DFT results

Calculations on α-nickel(II) sulfide with MACE-MPA-0 (machine-learned potential) yield a volume of 13.5 Å³ per atom. When it is measured, the volume is 13.71 Å³/atom (300 K, diffraction).
Calculations on InGaSbAs(112̄0) (No. 156) (8.6 Å thick film) with PBEsol yield a surface energy of 0.32 J/m².
Calculations on ordered Hf₀.₅Ti₀.₅O₂(1 0 0) (No. 119) (3.9 Å thick film) with PBEsol+U yield a surface energy of 0.86 J/m².
Calculations on ordered Sc₀.₈In₀.₂N(1 0 0) (No. 12) (13.8 Å thick film) with PBE (remark: doubtful: it includes the strain energy of another functional's geometry) yield a surface energy of 3.12 J/m².
Calculations on a neutral In-on-Al antisite (6-fold site) in Sc2InAl2N5 (Cm) (30-atom cell, from the pure elements) with SevenNet-l3i5 (machine-learned potential) yield a formation energy of 3.19 eV.
Calculations on VSnS₂Se₂ (No. 6) with LDA yield a net magnetic moment of 0.09 μB per atom.
With LAK, we obtain for Pb substituting for Hf in HfZrTi2N4 (Cmmm) (1 in 4) a density of states within about 0.4 eV of the Fermi level of 0.399 states/eV per atom.
With r²SCAN, we obtain for B₄N₃P(0 1 0) (No. 8) (4.1 Å thick film) a calculated band gap of 0.46 eV.
With LAK, we obtain for Al substituting for Si (6-fold site) in Si3N4 (I41/amd) (1 in 12) (remark: doubtful: the moment doesn't fit the electron count, so bands are partly filled on this k-mesh) a net spin moment of the cell of 0.592 μB and a largest spin moment on one atom of 0.077 μB.
Calculations on SrAlGe (No. 187) with PBE yield a formation energy of -0.47 eV per atom.
Calculations on gold on the nickel site in cubic perovskite potassium nickel trifluoride (1 in every 6 substituted) with LDA+U yield a net spin moment of the cell of 1 μB and a largest spin moment on one atom of 1.726 μB.
Calculations on In₆P₂As₃Sb (No. 8) with PBEsol (remark: doubtful: it includes the strain energy of another functional's geometry) yield a formation energy of -0.15 eV per atom.
With PBE, we obtain for oxygen on the nitrogen site (site 1 of 2) in Hf₄CN₂ (No. 119) (1 in every 10 substituted) a density of states within about 0.4 eV of the Fermi level of 0.478 states/eV per atom.
Calculations on a (111) film of Au (about 12 Å thick) with r²SCAN yield a density of states within about 0.2 eV of the Fermi level of 0.287 states/eV per atom.
Calculations on titanium monoboride(0 0 1) (No. 62) (9.1 Å thick film) with PBE yield a surface energy of 3.08 J/m².
With PBE, we obtain for a (110) thin film of MnZnS₂ (~7 Å slab cut parallel to {100} of the cubic parent structure, with Mg occupying the outermost Mn sites) a density of states within about 0.2 eV of the Fermi level of 0.081 states/eV per atom, a spin polarisation near the Fermi level of 63.37 % and a largest spin moment on one atom of 4.544 μB.